Compound	Symmetry	System	measured	Functional	Remark	Result
Rh2VO6	P42/mnm	-	-	DFT (r2SCAN)	-	bulk modulus K 259 GPa
defect chalcopyrite CdGa2Te4	-	-	-	r²SCAN+rVV10	-	enthalpy of formation -0.4 eV/atom
monoclinic MgAu2O4	C2/c, #15	gap: G0W0, wavelength: 193, period: 100, width: 30, height: 150	-	r²SCAN with the gap of G0W0 from r²SCAN, with independent particles	-	film refractive index at 193 nm 2.04; imaginary part of the film's refractive index at 193 nm 1.41
BAsO3	Pna21	gap: HSE06, wavelength: 355, thickness: 500	-	r²SCAN with independent particles and HSE06's gap, at long wavelengths	-	static refractive index in the independent-particle approximation 1.64; zero-frequency birefringence at the independent-particle level 0.118
rocksalt BaSe	-	start: r²SCAN	band gap 3.6 eV	GW (G0W0 from r²SCAN)	-	calculated band gap 3.6 eV
zinc-blende ZnS	F-43m	temperature: 300, grain: 20	thermal conductivity 27 W/(m K) (m-ZnS grade)	DFT (r2SCAN)	-	lattice thermal conductivity κ_L in the c direction at 300 K from the phonon BTE with the r2SCAN functional 36.13 W m⁻¹ K⁻¹
orthorhombic HfTiTaNbCN3	Pmmm, #47	-	-	DFT (r2SCAN)	-	G 186 GPa; elastic modulus (E) 464 GPa
tetragonal Ag2Sn2Ge3P6	I-42m, #121	-	-	DFT (r2SCAN)	-	atomic volume 22 Å³ per atom
cubic SrPr3Te4	Pm-3m, #221	-	-	DFT (r2SCAN)	-	atomic volume 34 Å³ per atom
scheelite-type NaBiW2O8	I-4, #82	-	-	DFT (r2SCAN)	-	atomic volume 13 Å³ per atom
triclinic Be12SiB6	P1, #1	-	-	DFT (r2SCAN)	-	variation of reflectance R with polarisation at 633 nm 6 points; CIELAB a* − b* 36
Ac2CuSbTe2Se3	Pnma	-	-	DFT (r2SCAN)	-	G 17 GPa; elastic modulus (E) 46 GPa
rhombohedral ScBN2	R-3m, #166	-	-	hybrid DFT (HSE06)	-	enthalpy of formation -1.5 eV/atom
hexagonal Tc3N	P-6m2, #187	-	-	DFT (r2SCAN)	-	atomic volume 12 Å³ per atom
tetragonal Cu4Si5S8	I-4m2, #119	-	-	hybrid DFT (HSE06)	-	calculated minimum direct energy gap 2.26 eV; crystallographic density D_x 3.38 g/cm³; energy relative to the most stable decomposition products 104 meV/atom
hexagonal CoNi3	P63/mmc, #194	-	-	DFT (r2SCAN)	-	enthalpy of formation 0.0 eV/atom
monoclinic NaAgIn2Se4	P2/m, #10	-	-	r²SCAN+rVV10	-	G 28 GPa; elastic modulus (E) 72 GPa
rhombohedral Bi2Ir2Te3	R-3m, #166	-	-	r²SCAN+D4	-	atomic volume 26 Å³ per atom
monoclinic LiNiO2	C2/m, #12	-	-	r²SCAN+U	the magnetic order is undecided	maximum local magnetic moment 0.94 μ_B; net magnetization 0.12 T; energy gain of the FM state over the most stable alternative spin configuration -59 meV per magnetic atom
orthorhombic NO2F (001)	Cmcm, #63	-	-	r²SCAN+rVV10	-	surface formation energy 0.1 J m⁻²
monoclinic Cu3Co2AlO6	C2/m, #12	-	-	r²SCAN+U with the gap of HSE06, with independent particles	-	imaginary part of the film's refractive index at 248 nm 1.77; film refractive index at 248 nm 2.71
tetragonal MgNiO2	P4/mmm, #123	temperature: 300	-	r²SCAN+U	without scattering by spins	orientation-averaged κ_ph at 300 K with all elements monoisotopic (Boltzmann transport, r2SCAN with a Hubbard U correction) 48.24 W m⁻¹ K⁻¹
tetragonal BaMnAsF	P4/nmm, #129	-	-	DFT (r2SCAN)	-	phonon MFP at 50% of cumulative κ_L at 300 K from the Boltzmann transport equation with r2SCAN 29.5 nm; r2SCAN BTE 4ph share of heat-carrying phonon scattering at T = 300 K 7.2 %
Na5C8S2	Imm2	-	-	DFT (r2SCAN)	-	atomic volume 16 Å³ per atom